Task: estimate the r2SCAN result for the (001) surface of NdNiGe2 in Cmcm (no spin).
Answer: surface energy 1.12 J/m2

Q: What does HSE06, on the structure from r2SCAN+U, of the electrons alone, at long wavelengths give for Fe3O4 in Cmcm?
A: The birefringence is 0.378 and the refractive index is 2.665.
Measurements on Fe3O4 (Fd-3m) find a refractive index of 2.42 (at 589 nm, 298 K).

Q: What does HSE06 give for KNb3O8 in P21/c?
A: The computed band gap is 4.56 eV.
Measurements on KNb3O8 (Cmcm) find an optical gap of 3.06 eV (solid-state synthesis, photocatalyst powder).

Task: estimate the r2SCANh result for delafossite copper gallium oxide.
Answer: computed band gap 2.19 eV
Experiment gives it a band gap of 2.55 eV (powder, optical absorption).